Computed values

formula	space group	functional	result	expt.
monoclinic Au2MoO4	C2/c, monoclinic	r²SCAN	volumetric mass density 9.15 g cm⁻³; atomization energy per atom 4.58 eV atom⁻¹	-
Y2MoN4	P21	r²SCAN	volumetric mass density 5.15 g cm⁻³; E_hull (compound itself excluded from the hull) 80 meV/atom; atomization energy per atom 5.99 eV atom⁻¹	-
Co3B	Cmcm	r²SCAN	volume 9.2 Å³/atom	Co3B (Pnma): volume 9.54 Å³/atom (diffraction)
monoclinic AlHfVO6	Cm, monoclinic	r²SCAN	volume 10.8 Å³/atom	-
rock-salt magnesium selenide	-	DD-RSH-CAM with spin-orbit coupling	computed Eg 2.96 eV	MgSe (zinc blende, F-43m): band gap 4.05 eV (300 K)
ZnGa2Sb2Te	Imm2	r²SCAN	computed smallest valence-to-conduction band separation at the same k-point 0.81 eV	-
hexagonal BaAgSb	P-6m2, hexagonal	r2SCAN+rVV10	magnetization M 0.00 μB/atom	-
orthorhombic Ni4Pd	Immm, orthorhombic	r2SCAN+rVV10	volumetric mass density 9.95 g cm⁻³; E_hull (compound itself excluded from the hull) 43 meV/atom; atomization energy per atom 4.78 eV atom⁻¹; total density of states (TDOS) at EF 1.19 per eV per atom	-